GaInN2 (P3m1, No. 156), +1% axial strain in the [0001] direction / GLLB-SC / directional harmonic mean hole mass ⟨1/m_h*⟩⁻¹: 0.191 m_e
NiSi (Pmmn, No. 59), -3% axial strain in the [001] direction / PBEsol / mean atomic volume: 11.2 Å^3/atom [experiment: unstrained NiSi (Pnma): volume = 12.10 Å³/atom (diffraction)]
Ni2CuAl3 (P4mm), +0.8% uniaxial strain along [001] / PBE / average DOS within approximately ±0.2 eV of the Fermi level: 0.352 states/eV per atom
InMo3Se3 (P6_3/m, No. 176), -1% biaxial strain parallel to (0001) / revPBE / calculated bandgap energy: 0.00 eV [experiment: unstrained InMo3Se3 (P63/m): band gap = 0 eV (a metal, no gap)]
TiBi2HgO6 (P4mm, No. 99), at 4 GPa / PBE+D3(BJ) / lattice parameter a: 5.272 Å / length of lattice vector c: 5.213 Å / calculated density: 8.738 g/cc / nearest-neighbor distance averaged over all atoms: 1.997 Å / smallest first-neighbour distance of oxygen: 1.788 Å / first-shell O bond distance (max.): 2.049 Å
SnCdCu2O4 (C2/m, No. 12), -1.5% biaxial strain parallel to (001) / HSEsol / calculated bandgap energy: 1.50 eV
HfO2 (Pca2_1, No. 29), +0.8% biaxial strain parallel to (010) / WC / calculated smallest direct gap: 4.459 eV [experiment: unstrained HfO2 (phase not stated): smallest direct gap = 5.9 eV]
Cd2AsBr (P3m1, No. 156) / PBE+D3(BJ) (remark: doubtful: it includes the strain energy of another functional's geometry) / ΔH_f: -0.31 eV/atom
Al2CoIr (P2_1, No. 4) / LDA (remark: doubtful: it includes the strain energy of another functional's geometry) / ΔH_f: -0.64 eV/atom
ScVPSb (P63mc), at 15 GPa / PBE / mean atomic volume: 16.7 Å^3/atom
MgZnTe2 (P3m1) / PBEsol / calculated density: 4.673 g/cc / nearest-neighbor distance averaged over all atoms: 2.672 Å / lattice parameter a: 4.402 Å / length of lattice vector c: 7.304 Å / mean distance between the tellurium site and the 4 closest atoms: 2.711 Å
TiO2 (P4_2/nmc, No. 137), in the unit cell of ZrO2 / GW (G0W0@LDA) / calculated bandgap energy: 2.80 eV [experiment: unstrained TiO2 (I41/amd): optical gap = 3.2 eV (the edge, not the first allowed direct transition, at room temperature, by optical absorption)]
zincblende SiGe (F-43m, No. 216) / LDA / mean atomic volume: 20.6 Å^3/atom
RbKGe2O3 (R-3m, No. 166) / MACE-MPA-0 (machine-learned potential) (remark: without LO-TO splitting) / highest Γ-point phonon frequency: 690 cm-1
Mn3TeO6 (R-3, No. 148), (11-20) plane strained biaxially by -2.25%, remaining dimensions unchanged / PBEsol (remark: not the ground state) / net spin moment: 1.50 μB per atom
Sn3ZrS6Te2 (Cm, No. 8), +2.4% biaxial strain parallel to (001) / PBE / mean atomic volume: 28.6 Å^3/atom
hexagonal Li3P, +1% biaxial strain parallel to (0001) / PBEsol / out-of-plane strain normal to (0001): -0.071 %
MoLiCsO4 (F-43m, No. 216) / PBE+U / minimum optical phonon frequency ω_min at the Γ point (imaginary modes negative): -71.28 cm-1
Pt3ZnCaO8 (R3m, No. 160) / PBEsol / directional harmonic mean hole mass ⟨1/m_h*⟩⁻¹: 3.556 m_e
CaF2 (Fm-3m, No. 225) / PW91 (remark: without LO-TO splitting) / highest Γ-point phonon frequency: 307 cm-1 [experiment: highest zone-centre phonon = 320 cm⁻¹ (fluorite, Raman spectroscopy)]
InSbSeTe2 (R3m, No. 160) / LDA / ΔH_f: -0.25 eV/atom
GaFe2N3 (Imm2, No. 44), (100) plane strained biaxially by +2.4%, remaining dimensions unchanged / PBE / nearest-neighbor distance averaged over all atoms: 1.881 Å / smallest first-neighbour distance of nitrogen: 1.856 Å / first-shell N bond distance (max.): 2.049 Å
cubic TiSrO3 (Pm-3m, No. 221), +2% biaxial strain parallel to (001) / PBE / electron effective mass: 0.61 m_e [experiment: TiSrO3 (Pm-3m): electron mass = 1.8 mₑ (roughly, a density-of-states mass, at light doping, below 9 K, from the electronic specific heat, on Nb-doped single crystals)]
AlGa (Pm-3m, No. 221) / PBE+D3(BJ) (remark: doubtful) / ⟨v_F⟩: 14.76 10⁵ m/s
Ni3PtSi4 (Pmc2_1, No. 26) / PBEsol (remark: doubtful: it includes the strain energy of another functional's geometry) / ΔH_f: -0.59 eV/atom
HfSiO4 (C2/m) / PBEsol / minimum optical phonon frequency ω_min at the Γ point (imaginary modes negative): -106.3 cm-1
K2TiMoO6 (P4/mmm) / PBE / calculated bandgap energy: 0.00 eV
BiAgSe2 (P4/mmm, No. 123) / PBE (remark: doubtful: it includes the strain energy of another functional's geometry) / ΔH_f: -0.15 eV/atom [experiment: BiAgSe2 (P-3m1): formation enthalpy = -94.1 kJ/mol (298 K, EMF)]
RbFeMo2O8 (P-3m1) / LDA / lattice parameter a: 5.506 Å / length of lattice vector c: 7.068 Å / calculated density: 4.128 g/cc / nearest-neighbor distance averaged over all atoms: 1.857 Å / smallest first-neighbour distance of oxygen: 1.728 Å / first-shell O bond distance (max.): 1.838 Å [experiment: a = 5.69, c = 7.48 Å]
wurtzite BeSe, -3% biaxial strain parallel to (0001) / HSE06@PBE / calculated bandgap energy: 3.61 eV [experiment: unstrained BeSe (adamantine, F-43m): band gap = 4.3 eV (300 K)]
Pt3SSe5 (P3m1, No. 156) / rev-vdW-DF2 / ΔH_f: -0.39 eV/atom
MoNb4N5 (Immm) / PET-MAD-S 1.6 (machine-learned potential) (remark: without LO-TO splitting) / highest Γ-point phonon frequency: 561 cm-1